Ce3ZrO8 (C2/c) | DFT (PBEsol) | minimum first-shell distance around O: 2.088 Å | distance from O to its farthest first-shell neighbor: 2.758 Å
titanium orthosilicate (No. 5) | DFT (PBE) | ΔH_f: -2.92 eV per atom
NbTaK2O6 (No. 6) | MACE-MPA-0 (machine-learned potential) | volume: 13.4 A^3/atom
In2Sc3N5 (No. 139), -2% biaxial strain in the (001) plane | DFT (PBEsol) (remark: without LO-TO splitting) | highest Γ-point phonon frequency: 602 1/cm
Mo2WS4TeSe, two-dimensional structure, +3% biaxial strain in its plane | LAK | theoretical minimum direct band gap: 1.515 eV
TiCr3Al2C2 (P3m1), +2.25% shear strain between [1-100] and [11-20] | DFT (PBE) | DOS within ~0.2 eV of E_F: 0.612 states/eV per atom
VTiO4 (No. 14), -1.5% biaxial strain in the (001) plane | r2SCAN meta-GGA | volume: 9.9 A^3/atom
MoWS2Se2 (No. 187) | rev-vdW-DF2 | Hill-averaged shear modulus G_H: 37.56 GPa | E_VRH: 91.51 GPa | elastic modulus C11: 206.2 GPa | elastic modulus C12: 46.60 GPa | elastic modulus C13: 11.46 GPa
strontium chloride (No. 58) | MS2 | theoretical band-gap energy: 5.96 eV; vs lab value: SrCl2 (Fm-3m): band gap 7.5 eV (Cl K and L2)
SiC (P-6m2) | DFT-LDA | Hill-averaged shear modulus G_H: 170.1 GPa | E_VRH: 400.6 GPa | elastic modulus C11: 499.8 GPa | elastic modulus C12: 88.98 GPa | elastic modulus C13: 31.72 GPa; vs lab value: SiC (4H, P63mc): Young's modulus 480 GPa (single crystal, 298 K, p-type layer, doubly-clamped beams, resonant beam frequency); SiC (α, P63mc): shear modulus 200 GPa
CsCl-type MnV | DFT (PBEsol) | polycrystalline Poisson's ratio ν (Hill average): 0.289 | speed of sound (longitudinal, polycrystalline): 7.535 km/s | polycrystalline transverse sound velocity: 4.103 km/s | Debye characteristic temperature from elastic data: 605.3 K
La2Ag4TlCd (P4/mmm) | WC+SOC | theoretical band-gap energy: 0.00 eV